Simulation summary

SnCaTl2Te4 (I-42m) by r2SCAN+rVV10 → theoretical bandgap energy 0.70 eV
Hf2OSe3 (P-3m1) by r2SCAN+rVV10 → mean atomic volume 21.5 Å^3/atom
BeCaF4 (Cmcm) by PBE → magnetization M 0.00 Bohr magnetons per atom
CaNi5Si3 (P4/mmm) by r²SCAN → theoretical bandgap energy 0.00 eV
Ac2MgSb4 (P-4m2) by r2SCAN+rVV10 → formation enthalpy -0.97 eV per atom
NaC8 (P6/mmm) by r2SCAN+rVV10 → formation enthalpy 0.01 eV per atom
Ba2SiSe4 (P21/m) by r²SCAN → formation enthalpy -1.71 eV per atom
Re2NiSr4O12 (R-3m) by r2SCAN+U → mean atomic volume 12.4 Å^3/atom [measured: volume 12.41 Å³/atom (diffraction)]
PbPdLaLi (F-43m) by PBE → mean atomic volume 22.1 Å^3/atom
Au2LaGe2 (I4/mmm) by r²SCAN → bulk modulus K 100 GPa
WSrK2O5 (P4mm) by r²SCAN → crystallographic density D_x 5.10 g/cm^3, decomposition energy ΔE_d (compound minus competing phases) 169 meV per atom, cohesive energy 5.19 eV per atom
MnBeF4 (I4_1/a), double counting: following, kelvin: 600 by PBEsol+DMFT at 600 K → magnetic-ion share of the DMFT DOS at the gap edge where that share is smaller (0 if gapless or if a wide band sets the gap) 0.0 %, site-averaged persistent magnetic moment μ_Mn in DMFT 4.9 Bohr magnetons